compound, space group, system, theory, remark, result, lab value
tetragonal ScPt2Zn, I4/mmm, uniaxial strain ε = -0.75% along [100], HSE06, -, V/N 16 A^3/atom, -
monoclinic In3GaTeSe3, Pm, -, optB88-vdW, -, calculated band-gap energy 0.4 eV, -
LaHf2Zn, P4/mmm, -, r2SCAN, -, 300 K lattice-scattering resistivity in the basal plane 39.88 μΩ·cm; 300 K lattice-scattering resistivity along c 62.21 μΩ·cm; λep 0.511; electronic MFP λe (T = 300 K) 4.174 nm, -
monoclinic CaV2O6, C2/m, -, PBEsol, doubtful, unit-cell edge length a 10.57 Å, "a = 10.049, b = 3.671, c = 7.033 Å (powder XRD, on the paper's own axes)"